1. rhombohedral Mg₃Hg₄Se₂Te₅ (R3m), at a pressure of 6 GPa: r²SCAN average volume per atom 29.1 Å³ per atom
2. rhombohedral CdHg₃MgTe₅ (R3m), at a pressure of 1.5 GPa: PBEsol+D3(BJ) average volume per atom 32.8 Å³ per atom
3. BaCaMg4As4 (Cmmm): SCAN average volume per atom 24.4 Å³ per atom
4. cubic Kr (Fm3̄m): rVV10 average volume per atom 42.1 Å³ per atom
5. tetragonal Cd₄HgSeTe₄ (I4mm): HSE06 average volume per atom 27.3 Å³ per atom
6. tetragonal Lu₂IrCo (P4/mmm): GGA-PBEsol average volume per atom 17.5 Å³ per atom
7. rhombohedral Hg₄CdSe₂Te₃ (R3m): r²SCAN average volume per atom 33.0 Å³ per atom
8. AgBiTe2 (I-42d): r²SCAN average volume per atom 38.4 Å³ per atom [experiment: AgBiTe2 (P-3m1): volume 29.89 Å³/atom (diffraction)]
9. tetragonal Cs₂SiCl₅Br (I4mm): r²SCAN average volume per atom 30.9 Å³ per atom
10. tetragonal BaSr₃Zr₄O₁₂ (P4̄2m), (001) in-plane biaxial strain of -0.5%: r²SCAN average volume per atom 14.1 Å³ per atom
11. monoclinic In₃Al₂Sb₃As₂ (Cm), at a pressure of 1 GPa: HSE06 average volume per atom 29.2 Å³ per atom
12. monoclinic Ca₂LaAuTe₄ (P2/m): r²SCAN average volume per atom 32.3 Å³ per atom
13. cubic TiMo₁₅ (Pm3̄m): HISS+SOC average volume per atom 15.3 Å³ per atom
14. orthorhombic K₃AuSn₄ (Pmmn), at a pressure of 1 GPa: PET-OMat-S (machine-learned potential) average volume per atom 35.3 Å³ per atom
15. Pt5Au (P-62m): SevenNet-l3i5 (machine-learned potential) average volume per atom 16.2 Å³ per atom
16. tetragonal Zr₄GaSi (I422), at a pressure of 3 GPa: PET-OMAD-S (machine-learned potential) average volume per atom 18.8 Å³ per atom
17. monoclinic Pb₃Sn₂ZnS₆ (C2/m): PET-OMAD-S (machine-learned potential) average volume per atom 23.4 Å³ per atom
18. Xe (Fm-3m), at 4 GPa: rVV10 average volume per atom 41.3 Å³ per atom
19. rhombohedral Zr₅Cd₂C₃ (R3̄m): r²SCAN average volume per atom 17.3 Å³ per atom
20. orthorhombic VPtGa (Cmcm), under uniaxial strain of -1.5% in the [010] direction: HSE06 average volume per atom 14.9 Å³ per atom
21. monoclinic GaB₃NP₃ (Pm): BEEF-vdW average volume per atom 12.2 Å³ per atom
22. zeta phase FeZn₁₃, (001) in-plane biaxial strain of +2.4%: GGA-PBEsol average volume per atom 14.1 Å³ per atom [experiment: unstrained FeZn13 (C2/m): volume 14.66 Å³/atom (293 K, diffraction)]
23. hexagonal CoPtCu₆ (P6̄m2): r²SCAN+rVV10 average volume per atom 11.9 Å³ per atom
24. orthorhombic K₂SBr₃F₃ (Fmm2): GGA-PBEsol average volume per atom 25.2 Å³ per atom